DFT results

Formula  Symmetry  Case  Functional  Remark  Result  observed
TiAl3-type TaPd3  -  -  PBE0  -  net magnetization 0.00 μ_B/atom  -
spinel mercury chromium selenide  -  -  revTPSS  -  cell length a 10.789 Å  a = 10.753 Å (cubic)
MoI2 (molybdenum diiodide)  Cmce, #64  -  optB88-vdW  -  net magnetization 0.00 μ_B/atom  -
Ag2 Rb1 S4 Sb1  P3221, #154  lattice parameters and atomic positions from r2SCAN+rVV10  LAK  -  calculated smallest valence-to-conduction band separation at the same k-point 1.47 eV  -
tetragonal lanthanum oxychloride  P4/nmm, #129  -  rVV10  -  atomic volume 19.9 Å3/atom  volume = 19.46 Å³/atom (diffraction)
spinel zinc chromite  -  -  revPBE+D3  in its own antiferromagnetic order  net magnetization 0.00 μ_B/atom  -
gadolinium orthoferrite perovskite  -  -  B3LYP  the highest polar mode's  TO(Γ) frequency 526 1/cm  -
K2Au2SnS4  P-1  on the r2SCAN+rVV10 structure  HSE06 hybrid DFT  -  calculated smallest valence-to-conduction band separation at the same k-point 2.91 eV  -